First-principles data

* TiVC2 in P63/mmc: DFT-r2SCAN electronic DOS in a window of about ±0.2 eV centered on the Fermi energy 0.647 states/eV per atom
* WO<sub>3</sub> in P-42<sub>1</sub>m, #113: HSEsol computed largest spacing between adjacent energy levels near the Fermi level 2.191 eV, computed HOMO-LUMO energy gap ΔE<sub>HL</sub> 2.191 eV; vs measured: WO3 (P21/c): band gap = 2.7 eV (indirect)
* BiCuSF<sub>2</sub> in Cmcm, #63: DFT-PBEsol computed direct band gap 1.797 eV
* MoGeSi in P4/mmm, #123, (110)-oriented surface, 9.2 Å film: DFT-HSE06 computed energy band gap 0.0 eV
* ZrO2 in Pca21, Sn substituting for Zr, 1 in 8: DFT-HSE06 computed largest spacing between adjacent energy levels near the Fermi level 5.471 eV, computed HOMO-LUMO energy gap ΔE<sub>HL</sub> 5.471 eV; vs measured: undoped ZrO2 (phase not stated): band gap = 5.8 eV
* Ni<sub>3</sub>CoNb<sub>2</sub> in P6<sub>3</sub>/mmc, #194, ruthenium incorporated on the cobalt sublattice, 1 in 6: DFT-r2SCAN electronic DOS in a window of about ±0.4 eV centered on the Fermi energy 1.203 states/eV per atom, spin polarization near the Fermi level 1.41 %, maximum atom-resolved spin moment 1.641 μB
* SnRuLi<sub>2</sub>O<sub>6</sub> in Pnn2, #34, (100)-oriented surface, 9.8 Å film: DFT-PBEsol (remark: doubtful) surface energy per unit area 0.6 J/m2
* zircon-type VLuO<sub>4</sub> in I4<sub>1</sub>/amd, #141, ruthenium incorporated on the vanadium sublattice, 1 in 6: DFT-HSE06 computed HOMO-LUMO energy gap ΔE<sub>HL</sub> 1.453 eV, total spin magnetic moment of the cell 1 μB, maximum atom-resolved spin moment 0.497 μB
* Pt<sub>2</sub>MgSi<sub>2</sub> in C2/m, #12: DFT-HSE06 electronic DOS in a window of about ±0.4 eV centered on the Fermi energy 0.228 states/eV per atom
* TaLaN<sub>2</sub>O in Pmc2<sub>1</sub>, #26: DFT-HSE06 computed largest spacing between adjacent energy levels near the Fermi level 1.973 eV, computed HOMO-LUMO energy gap ΔE<sub>HL</sub> 1.973 eV; vs measured: TaLaN2O (alloy, C2/m): band gap = 1.9 eV (optical measurement)
* Sn<sub>3</sub>Ge<sub>3</sub>Si<sub>5</sub>C in Cm, #8: PET-OMat-S (machine-learned potential) E<sub>form</sub> 0.3 eV atom⁻¹
* ScVO4 in Cmcm, Sn substituting for V, 1 in 6: vdW-DF-C09 (remark: doubtful: it includes the strain energy of another functional's geometry) energy of substitution 6.9 eV